r²SCAN predicts that rutile PtO2 in P42/mnm has a volume of 10.9 Å³ per atom. r2SCAN+D4 gives Tm(OH)2Cl in Pnma a volume of 11.3 Å³ per atom. In experiments on it, the volume is 11.57 Å³/atom (140 K, diffraction). HSE gives LaAlN2 in P3121 a volume of 14.5 Å³ per atom. r2SCAN+rVV10 predicts that Ba2Ge4Te3Se7 in Ima2 has a volume of 31.2 Å³ per atom. r2SCAN+U gives Sr2V3O9 in Cc a volume of 13.2 Å³ per atom. r²SCAN gives Zr2OsIrSb2 in P-4m2 a volume of 21.2 Å³ per atom. r²SCAN gives TlYS2 in R-3m a volume of 26.2 Å³ per atom. HSE gives dialuminium titanium pentaoxide (Al2TiO5) in P-1 a volume of 9.3 Å³ per atom.